Formula  Space group  Case  experimental value  Theory  Remark  Result
rhombohedral LaYCoNiSe6  R3, No. 146  -  -  PBEsol  -  isotropic aggregate VP 4.255 km s⁻¹; S-wave velocity of the polycrystalline material 1.847 km s⁻¹; elastic Debye temperature θD 229.6 K
Pb4ZnS2Te3  R3m  -  -  PET-MAD-S 1.6 (machine-learned potential)  -  formation energy from the elements -0.42 eV atom⁻¹
Ba2Y2Zn3Ag5  P1  -  -  HSE06  -  calculated band gap 0.00 eV
monoclinic In2GaAlP4  Pm, No. 6  -  -  LAK  -  atomic volume 23.7 Å3/atom
monoclinic ScBiAs2Se4Te2  Cm, No. 8  -  -  r²SCAN+D3(BJ)  -  atomic volume 27.0 Å3/atom
rhombohedral Mg2SnGeO6  R3, No. 146  -  -  rigid-ion Morse (force field)  -  GH 78.98 GPa; modulus of elasticity (Hill average) 204.3 GPa; highest zone-center phonon frequency of the computed cell 805.1 cm^-1; ΔE_mix vs. R-3 MgGeO3 and R-3 MgSnO3 9.736 meV/atom; isotropic Poisson ratio (VRH) 0.294; isotropic aggregate VP 7.188 km s⁻¹
tetragonal HfPdCuGa2  I-4m2, No. 119  cell parameters taken from HfPdCuSi2  -  HSE12s+SOC  -  calculated band gap 0.00 eV
trigonal HfZrSnTe6  P312, No. 149  -  -  LDA  doubtful: it includes the strain energy of another functional's geometry  formation energy from the elements -0.53 eV atom⁻¹
pyrochlore Sc2Si2O7  -  -  -  r2SCAN  -  static relative permittivity 22.5
Ir5Al4Ge  P4/mmm  -2% uniaxial strain along [110]  -  PBEsol  doubtful: the k-mesh, or the interpolation on it, may be too coarse  lattice parameter c 16.12 Å; mean strain normal to the load axis 0.834 %
orthorhombic LuSc3S3O4  Amm2, No. 38  -  -  PBEsol  -  mean electronic dielectric constant ε∞ 7.892; mean long-wavelength refractive index 2.809
3R-WS2  R3m, No. 160  pressurized to 0.5 GPa  WS2 (R3m) at ambient pressure: volume 17.74 Å³/atom (diffraction)  PET-OMat-S+D3(BJ) (machine-learned potential)  -  atomic volume 17.4 Å3/atom
monoclinic Mg2SnS3O  Cm, No. 8  strained +3.6% in shear between [001] and [010]  -  PET-OMAD-S (machine-learned potential)  -  lowest Γ-point phonon frequency excluding acoustic modes (imaginary reported as negative) 75.41 cm^-1
monoclinic Pb2ZnO2Cl2  C2/m, No. 12  -  -  BEEF-vdW  -  formation energy from the elements -1.37 eV atom⁻¹
monoclinic CdSbO2I  P21/m, No. 11  -  -  LDA  -  CBM effective mass 0.47 m_0
MnNi5  Cmmm  -  -  vdW-DF-C09  -  net magnetic moment μ 1.01 μB per atom
tetragonal Lu2Pd2PBiO2  P4mm, No. 99  -  -  r²SCAN+D3(BJ)-ATM  -  atomic volume 17.7 Å3/atom
YHg2  P6/mmm  -  volume 23.23 Å³/atom (diffraction)  r2SCAN  -  atomic volume 23.9 Å3/atom
Ag2Cu2Al5In3  Fmm2  -  -  HSE06  -  density of states N(E) averaged over approximately EF ± 0.4 eV 0.272 states/eV per atom; highest zone-center phonon frequency of the computed cell 267.5 cm^-1; ΔE_mix vs. P4/mmm AgCuIn4 and P4/mmm AgCuAl4 54.84 meV/atom
tetragonal In2GaP2Sb  I-4m2, No. 119  -  -  r2SCAN  -  CBM effective mass 0.05 m_0
triclinic CdInGaTe2S2  P1, No. 1  -  -  rSCAN  -  calculated band gap 1.47 eV
hexagonal RbCuS  P63/mmc, No. 194  -  -  LDA  -  atomic volume 21.7 Å3/atom
tetragonal BaAu2Zn2  I4/mmm, No. 139  -  -  HSE06  -  calculated band gap 0.00 eV
tetragonal AgCuHgPbTe4  I-4, No. 82  -  -  r2SCAN  -  formation energy from the elements -0.15 eV atom⁻¹
orthorhombic CoPtNi  Imm2, No. 44  -  -  PBEsol  without LO-TO splitting  ω_max(Γ) 236 cm^-1
rhombohedral InGeTe2  R-3m, No. 166  -  -  LDA  without LO-TO splitting  ω_max(Γ) 150 cm^-1
ScHfAg4  P4/mmm  -  -  r²SCAN+SOC  -  formation energy from the elements -0.16 eV atom⁻¹
A15 Cr3Si  -  -  -  HSE06  without LO-TO splitting  ω_max(Γ) 440 cm^-1
cubic Ti6In2CN  Fm-3m, No. 225  -  -  PBEsol  -  density of states N(E) averaged over approximately EF ± 0.4 eV 0.893 states/eV per atom; GH 77.54 GPa; modulus of elasticity (Hill average) 200.9 GPa; highest zone-center phonon frequency of the computed cell 647.5 cm^-1; ΔE_mix vs. Pm-3m Ti3InN and Pm-3m Ti3InC -4.815 meV/atom; isotropic Poisson ratio (VRH) 0.295
tetragonal ScKTe2  P-421m, No. 113  -  -  PBEsol  without LO-TO splitting  ω_max(Γ) 271 cm^-1
tetragonal Li5PS  P4/mmm, No. 123  -  -  PBEsol  -  atomic volume 13.9 Å3/atom
monoclinic Lu2Ge2O7  C2/m, No. 12  -  -  PBEsol  without LO-TO splitting  ω_max(Γ) 951 cm^-1